Simulation summary

| Crystal | Symmetry | Method | E_f [eV/atom] | observed |
|---|---|---|---|---|
| DyY2In3O9 | P63cm, hexagonal | HSE06 | -2.67 | - |
| Cu7S4 | P-43m, cubic | r2SCAN | -0.20 | - |
| BaNiO2 | I-42d, tetragonal | r²SCAN+U | -1.87 | - |
| BaHfSi3S9 | P-6c2, hexagonal | r2SCAN | -1.15 | - |
| BaBe4SnO7 | P63mc | r²SCAN+rVV10 | -2.85 | - |
| SrSnTe2 | Fd-3m, cubic | HSEsol | -1.06 | - |
| alpha-diiron trioxide | R-3c, rhombohedral | r2SCAN | -1.69 | formation enthalpy = -196.5 kcal/mol (hematite, 298 K) |
| NbOsSb | F-43m, cubic | r2SCAN | -0.39 | - |
| ZrTa2C2 | R-3m, rhombohedral | r2SCAN | -0.83 | - |
| Na7TlCl8 | P4/mmm, tetragonal | r²SCAN+rVV10 | -1.99 | - |
| MnGa3Nb11WO36 | P1, triclinic | r2SCAN | -2.63 | - |
| CoTi2Ta3O12 | Cmm2, orthorhombic | r2SCAN | -2.96 | - |
| Hg2Mo3I7Br | P-1, triclinic | r²SCAN+rVV10 | -0.40 | - |
| CaZnZrF8 | I-4, tetragonal | HSE06 | -3.56 | - |
| DySbTe | P4/nmm, tetragonal | r2SCAN | -1.29 | - |
| TlZr2S4 | P21/m, monoclinic | r2SCAN | -1.58 | - |
| Ta28Sb5Se4 | P-42m, tetragonal | r2SCAN | -0.17 | - |
| CsCr6Ge5Te18 | P-3m1 | r²SCAN+rVV10 | -0.31 | - |
| Ti4NbN5 | C2/m, monoclinic | r2SCAN | -1.79 | - |
| Cu15BeB16PSe31 | P1, triclinic | r²SCANh | -0.23 | - |
| La2Ag2Bi2Ta3Sb3O22 | P23, cubic | r2SCAN | -2.23 | - |
| Zr2RhB6 | Pbam, orthorhombic | r2SCAN | -0.77 | - |
| LaNi2As2 | Pnma, orthorhombic | r2SCAN | -0.94 | - |
| Hf3Si3As2Te | Pnma, orthorhombic | r2SCAN | -0.68 | - |
| Na2SrTeI2 | Pmmn | r²SCAN+rVV10 | -1.63 | - |
| CuTiRuO6 | Pc, monoclinic | r2SCAN | -1.66 | - |
| beryllium aluminium oxide (BeAl2O4) | Fd-3m, cubic | r2SCAN | -3.19 | BeAl2O4 (Pnma): formation enthalpy = -2301 kJ/mol (298 K, Kubaschewski's thermochemical tables) |
| La17ScZn18Si18 | P-6m2, hexagonal | r2SCAN | -0.70 | - |
| RhAuSn3 | R3m | r2SCAN | -0.21 | - |
| Sn2TeI2 | R-3m | r²SCAN+rVV10 | -0.42 | - |
| Be8B2Cl5F17 | Pmm2 | r2SCAN | -2.97 | - |
| Ca2SnGeS4 | Cm | r2SCAN | -1.38 | - |